Calculated properties

Within HSE06+D3(BJ), AsP3 (space group R3m) is found to have a calculated band-gap energy of 0.00 eV.
Within DFT (r2SCAN), YLuH$_2$O$_2$S$_2$ (space group Pm, no. 6) is found to have an absorption edge at α = 10 μm⁻¹ of 4.027 eV, a 589 nm reflectivity of 15.52 %, a 589 nm refractive index of 2.300, an imaginary part of the refractive index at 589 nm of 0.000, a 193 nm refractive index of 2.218 and an imaginary part of the refractive index at 193 nm of 1.317.
Within DFT (r2SCAN), TaAu$_3$ (space group Pmmn, no. 59) (lattice fixed to that of ZrAu$_3$) is found to have a mean nearest-neighbor separation of 2.828 Å and a ⟨d⟩ from the Ta site to its 12 NNs of 2.949 Å.
Within HSE06+D3(BJ), Mo2Se3Te (space group P-6m2) is found to have a calculated minimum vertical band gap of 1.154 eV. Experiment gives Mo2Se3Te (alloy, P63/mmc) an optical gap of 1.42 eV (1 layer, photoluminescence peak).
Within DFT-PBEsol, SrMnF$_6$ (space group P312, no. 149) is found to have a mass density of 3.493 g cm⁻³, a mean nearest-neighbor separation of 1.888 Å, a lattice constant a of 5.300 Å, a lattice parameter c of 5.013 Å and a ⟨d⟩ from the Sr site to its 6 NNs of 2.417 Å. Experimentally, SrMnF6 (BaGeF6 type, R-3m) has a density of 4.43 g/cm³ (powder, X-ray density).
Within DFT (LDA), Mn$_3$IrRhSe$_8$ (space group Cm, no. 8) (under 4 GPa) (remark: not the ground state) is found to have a D(E) averaged from about 0.4 eV below to about 0.4 eV above E$_F$ of 0.708 states/eV per atom, a degree of spin polarisation around E$_F$ of -0.25 % and a largest on-site spin moment of 2.827 μB.
Pt$_3$PdTe$_8$ (space group R$\bar{3}$m, no. 166) was studied in rev-vdW-DF2, where its E$_f$ equals -0.31 eV/atom.
Within PBEsol+DMFT, CrRh$_2$In (space group I4/mmm, no. 139) is found to have a maximum long-time d-shell magnetic moment in the paramagnetic phase of 3.214 μB and a largest instantaneous d-electron local moment of 3.523 μB.
Within DFT (r2SCAN), SrAl$_2$SnO$_6$ (space group R32, no. 155) is found to have a mass density of 5.686 g cm⁻³, a mean nearest-neighbor separation of 1.961 Å, a lattice constant a of 5.259 Å, a lattice parameter c of 13.03 Å and a ⟨d⟩ from the Sn site to its 3 NNs of 2.040 Å.
Pb$_2$C (space group Fm$\bar{3}$m, no. 225) was studied in DFT (r2SCAN), where its D(E) averaged from about 0.2 eV below to about 0.2 eV above E$_F$ equals 0.131 states/eV per atom.
Cu$_2$HgGeSe$_3$Te (space group Cm, no. 8) was studied in PET-MAD-S 1.6 (machine-learned potential), where its volume equals 24.6 Å^3/atom.
Within WC, Pt2PdMn3 (space group P3m1) (remark: not the ground state) is found to have a net spin moment of 2.02 Bohr magnetons per atom.
Within MACE-MPA-0 (machine-learned potential), SrCoCuGe$_2$ (space group I$\bar{4}$m2, no. 119) is found to have an incompressibility of 64 GPa.
Within DFT (LDA), Al2TeO6 (space group P-31m) (-1.5% biaxial strain in the (11-20) plane) is found to have an electron effective mass m* of 0.36 m0.
Within SevenNet-0+D3(BJ) (machine-learned potential), OF$_2$ (oxygen difluoride) (space group Pnma, no. 62) (under 2 GPa) (remark: doubtful: it relaxed to a cell whose proportions differ from the given one's by over 8%) is found to have a volume of 12.5 Å^3/atom.
Within DFT (r2SCAN), Y$_3$ScO$_6$ (space group R$\bar{3}$, no. 148) is found to have a polycrystalline shear modulus in the Voigt-Reuss-Hill approximation of 68.39 GPa, an isotropic Young's modulus in the Voigt–Reuss–Hill (VRH) scheme of 179.1 GPa, a C$_{11}$ of 266.6 GPa, a C$_{12}$ of 96.48 GPa and a C$_{13}$ of 119.8 GPa.